| formula | space group | system | measured | theory | remark | result |
|---|---|---|---|---|---|---|
| RbMgBO3 | P63/mmc | neutral vacant Rb site (Va_{Rb}), calculated in a cell of 36 atoms | - | PBEsol | doubtful: the moment doesn't fit the electron count, so bands are partly filled on this k-mesh | total spin magnetic moment of the cell 0.774 Bohr magnetons; largest atomic spin magnetic moment 0.060 Bohr magnetons |
| BeNi | - | (110) thin film, thickness t ≈ 11 Å | - | optB88-vdW | - | electronic DOS in a window of about ±0.2 eV centered on the Fermi energy 0.406 states/eV per atom |
| Li2Pt3B | P4332 | (001) surface, 8.4 Å film | - | BLYP | - | electronic DOS in a window of about ±0.2 eV centered on the Fermi energy 0.333 states/eV per atom |
| orthorhombic tungsten ditelluride | - | - | formation enthalpy = -0.131 eV/atom (single crystal, 298.15 K, fluorine combustion calorimetry) | SevenNet-l3i5 (machine-learned potential) | doubtful: it includes the strain energy of another functional's geometry | ΔHf -0.10 eV per atom |
| GaScO3 | Cm | neutral vacant O site (Va_{O}) (next to 1 Ga and 3 Sc), calculated in a cell of 30 atoms | - | PBE0+D3(BJ)-ATM | - | theoretical largest energy gap near the Fermi level 3.618 eV; theoretical highest occupied to lowest unoccupied eigenvalue gap 3.618 eV |
| RuNiSi4(100) surface | C2/m | film thickness 6.2 Å | - | PET-OMat-S (machine-learned potential) | - | γ_surf 1.22 J/m² |
| Cd3HgTe4 | P-43m | - | - | PET-MAD-S 1.6 (machine-learned potential) | - | volume per atom 35.3 Å³ per atom |
| ordered W0.5Mo0.5SSe | P-6m2 | - | W0.5Mo0.5SSe (alloy, P63/mmc): optical gap = 1.74 eV (nanostructure, UV-Vis absorbance) | PBE | - | theoretical largest energy gap near the Fermi level 0.918 eV; theoretical highest occupied to lowest unoccupied eigenvalue gap 0.918 eV |
| ordered Al0.25In0.75N | Pm-3m | - | - | PBE | doubtful: the cell and its end members may not have kept one structure | mixing energy relative to AlN and InN in the Fm-3m structure 192.5 meV atom⁻¹ |
| NbMo | - | (100) film, about 8 Å thick, with W for the outermost Mo | - | WC | doubtful | electronic DOS in a window of about ±0.2 eV centered on the Fermi energy 1.119 states/eV per atom |
| ordered WVS3.5Te0.5 | P3m1 | P at the S position (P_{S}) (site 7 of 7), doped with 14.3% phosphorus | - | r²SCAN | - | electronic DOS in a window of about ±0.4 eV centered on the Fermi energy 0.427 states/eV per atom; spin polarization near EF -20.95 %; total spin magnetic moment of the cell 1.733 Bohr magnetons; largest atomic spin magnetic moment 0.930 Bohr magnetons |
| SnGe | P3m1 | (11-20) surface, 4.3 Å film, hydrogen-capped | - | PBEsol | - | conduction band minimum below the vacuum level 3.46 eV |
| Si5C | I-4m2 | (100) surface, 3.6 Å film, hydrogen-capped | - | LDA | - | conduction band minimum below the vacuum level 3.40 eV |
| Pt2Si | I4/mmm | (100) surface, 9.9 Å film | - | PBE | - | average nearest-neighbour interatomic distance 2.460 Å; film thickness t from the outermost nuclear positions 8.035 Å; min. internuclear distance 2.427 Å |
| ZrSn3Si4S2O14 | Pm | - | - | PW91 | doubtful: it includes the strain energy of another functional's geometry | ΔHf -2.00 eV per atom |
| ThSc3As4 | Pm-3m | neutral vacant Sc site (Va_{Sc}), pure-element reservoirs, 32-atom supercell | - | MACE-MPA-0 (machine-learned potential) | - | E_form 3.55 eV |
| ordered Ba0.5Ca0.5Al4 | Cmmm | - | - | PBE | - | electronic DOS in a window of about ±0.4 eV centered on the Fermi energy 0.296 states/eV per atom |
| Fe2NiSi | F-43m | (110) surface, 7.9 Å film | - | PBE | doubtful: it includes the strain energy of another functional's geometry | γ_surf 1.98 J/m² |
| ZrTi3N4Cl4 | Cmm2 | sheet, 2 layers | - | LDA | doubtful | conduction band minimum below the vacuum level 6.30 eV |
| rhombohedral ZnIn2S4 | R3m | neutral S vacancy (next to 3 In), 28-atom cell, from the pure elements | - | PBE+D3(BJ) | - | E_form 1.99 eV |
| Tl2O (thallium(I) oxide) | - | 2D slab | - | LDA | - | ionisation energy 4.94 eV |
| NiAs-type AuSn | - | neutral vacant Au site (Va_{Au}), 32-atom supercell, Au-rich conditions | - | MACE-MPA-0 (machine-learned potential) | - | E_form 0.55 eV |
| CdCl2 | R-3m | sheet, 2 layers | - | rev-vdW-DF2 | - | ionisation energy 8.12 eV |
| NiSi (nickel monosilicide) | Pmmn | neutral vacant Si site (Va_{Si}), calculated in a cell of 32 atoms | - | RPBE | - | electronic DOS in a window of about ±0.4 eV centered on the Fermi energy 0.237 states/eV per atom |